Compound	Symmetry	Case	Functional	Remark	Result	experiment
FeAu2Cu	P4/mmm	-	LDA	-	magnetic moment per atom 0.73 μB per atom	-
BeSe	P4/nmm	+0.5% uniaxial strain along [100]	LDA	-	lowest zone-center optical phonon frequency (negative if imaginary) 130.9 cm^-1	-
LaRhNiP₂	I4̄m2	-	PBEsol	-	V/N 15.7 A^3/atom	-
AlIn₂Se₂S₂	C2/m	-	RPA@r²SCAN	-	formation energy -0.75 eV/atom	-
SiCN2	Pmn21	+1% biaxial strain in the (001) plane	DD-r²SCANH	-	computed bandgap 3.38 eV	-
Heusler FeCo₂Sn	Fm3̄m	-	HSE06	-	elastic stiffness c44 106.1 GPa; maximum spin magnetic moment on a single atom 3.361 μ_B; Poisson's ratio (Hill) 0.268; longitudinal wave speed c_L in a polycrystal 5.443 km s⁻¹; aggregate shear-wave velocity V_S 3.063 km s⁻¹; Debye temperature (elastic) 427.2 K	-
wurtzite InAs	P63mc	-1.6% uniaxial strain along [0001]	LAK	-	energy difference ΔE with respect to the unstrained lattice 2.940 meV/atom; σ_uniaxial (tensile > 0) -1.754 GPa	-
BeSnSSe	P3m1	-	WC	-	V/N 23.6 A^3/atom	-
Ti₂ZrNi₄Sb₄	I4̄2m	strained +1.5% in shear between [100] and [001]	PET-OMat-S (machine-learned potential)	without LO-TO splitting	ω_max(Γ) 262 cm^-1	-
TeBr₃	Cm	-	HSE06+D3	-	computed bandgap 2.93 eV	-
Ca₂O₂Cl₃	C2/m	-	HSE06	-	V/N 23.2 A^3/atom	-
Te₃SeO₁₂	P2	-	HSE06	-	computed bandgap 3.10 eV	-
Co2Fe7	P-31m	-	HSE06	-	computed bandgap 0.00 eV	-
Y₂Sc₃In₂N₇	R3m	-	PBEsol	-	formation energy -1.32 eV/atom	-
Hf2SiN	P63/mmc	-	BEEF-vdW	-	V/N 14.9 A^3/atom	-
Mg₃ZnO₄	R3̄m	-	PBEsol	-	computed bandgap 3.29 eV	-
CaCd2ZnO4	Imma	-	r²SCAN	doubtful	hole conductivity effective mass (directional harmonic mean) 0.836 m_0	-
InGa₃P₄	R3m	same cell size and shape as InGa₃As₄	r²SCAN	-	nearest-neighbor distance averaged over all atoms 2.464 Å; mean bond length between the P site and its 4 nearest neighbours 2.505 Å	-
Rb3Au2I	Immm	-	PBEsol	-	frequency of the highest optical mode at Γ in the computed cell 97.55 cm^-1	-
NaLiHgSiSe4	I-4	-	PBEsol	-	longitudinal wave speed c_L in a polycrystal 3.123 km s⁻¹; aggregate shear-wave velocity V_S 1.304 km s⁻¹; Debye temperature (elastic) 148.9 K	-
anti-CdI2-type Ti2O	P-3m1	-	GFN1-xTB (tight binding)	-	V/N 12.5 A^3/atom	-
Co₄N	Pm3̄m	+1.6% biaxial strain parallel to (001)	r²SCAN	-	crystal density 7.981 g/cm^3; nearest-neighbor distance averaged over all atoms 2.012 Å; shortest Co–neighbor distance in the first coordination shell 1.834 Å; maximum first-shell Co–neighbour separation r_max 2.661 Å; ε_⊥ (normal to the (001) plane) -0.956 %	-
Mo₂N	R3̄m	-	HISS	-	V/N 11.6 A^3/atom	Mo2N (I41/amd): volume 11.76 Å³/atom (diffraction)
Sn2MoSiO6	R3	-	SCAN+rVV10	-	average DOS within approximately ±0.2 eV of the Fermi level 0.368 states/eV per atom; DOS spin polarization near E_F 100 %; maximum spin magnetic moment on a single atom 1.686 μ_B	-